Computed values

VASP (PBEsol with hybrid band edges) gives lithium-doped ZnTe containing 8 mol% MgTe, with a dopant concentration of 10^17.65 cm⁻³, after growth in 10^−2.5 bar of hydrogen at 925 °C and anion share 1 followed by annealing at 900 °C a decimal logarithm of the solubility in atoms per cubic centimetre of 20.98 and a dopant supersaturation of -0.770 eV.

r²SCAN gives BeEuAsF (space group R-3m) a Wulff-averaged surface energy of 0.41 J m⁻², a surface area fraction of the dominant form on the equilibrium crystal shape of 76 %, a flatness of the Wulff construction of 1.1, an elongation ratio of the Wulff shape of 1, an equilibrium crystal shape (ECS) sphericity Ψ of 0.84 and a formation energy at a particle size of 5 nm of -1.919 eV per atom.

r²SCAN predicts that Rh2MnRe (space group P4/mmm) has a maximum on-site magnetic moment of 3.91 Bohr magnetons, a saturation magnetisation μ_0M_s of 0.00 T, an absolute DOS spin polarization at EF of 0.0 % and a lowest energy among non-FM spin configurations, referenced to FM of -227 meV per magnetic atom.

r²SCAN predicts that GaIr5 (space group P6_3/mcm) has a crystal density of 20.07 g cm⁻³, a signed distance to the hull of all other phases (positive above) of 107 meV/atom, a cohesive energy Ec of 6.45 eV per atom and a density of states at the Fermi energy of 0.61 per eV per atom.

r²SCAN predicts that Co2FeSi6 (space group Immm) has a calculated bandgap of 0.0 eV.

VASP (HSE06 single points, Freysoldt) predicts that fourfold vacancy beside Y in polar HfO2 at Δμ(O) = −2 eV has a thermal trap depth of the first electron of 2.32 eV and a relaxation energy of the first added electron of 1.32 eV.

r2SCAN+rVV10 gives MoO3-II (space group P2_1/m) a total magnetic moment per atom of 0.0 Bohr magnetons per atom.

Our DFT code (PBE, five facets) gives Cu3Au-type Pd3Ti at Ti richness 0.35 a mean specific surface energy of 1.45 J m⁻² and an average surface stress τ_avg of 0.795 N/m.

HSE06 gives TaCs3Se4 (space group Pnma) a calculated bandgap of 3.3 eV.

r2SCAN+rVV10 gives InBe2F7 (space group P2_1) an effective hole mass mh* along the direction of largest mass of 37.81 m0, a separation ΔE between the top valence band and the next lower band at the hole band edge of 0.08 eV, a minimum energy separation to the next conduction band for states near the CBM of 1.20 eV, a closest approach in energy of the top valence band to the next lower band around the VBM of 0.00 eV, a magnitude of the exchange splitting of the conduction band edge of 0.00 eV and a splitting between the spin-up and spin-down valence band maxima of 0.00 eV.

r²SCAN predicts that CuSrSi (space group P6_3/mmc) has a formation energy of -0.4 eV per atom.

PBEsol predicts that threefold-coordinated F next to Y in 5 nm HfO2 on 1 nm SiO2 with a +0.2 V dipole has an equivalent oxide thickness of 2.13 nm.

HSE06 predicts that Bi2BeBa2 (space group Ibam) has a calculated min. direct gap of 0.91 eV.

HSE06+D3 gives PBr5 (space group Pbcm) a calculated bandgap of 2.9 eV.

PBE predicts that antiperovskite InLu3N (space group Pm-3m) has a V/N of 21 Å³ per atom. Experiment gives it a volume of 20.39 Å³/atom (diffraction).

r2SCAN+rVV10 predicts that AgZnF5 (space group P-1) has a crystal density of 4.83 g cm⁻³, a signed distance to the hull of all other phases (positive above) of 14 meV/atom and a cohesive energy Ec of 3.12 eV per atom.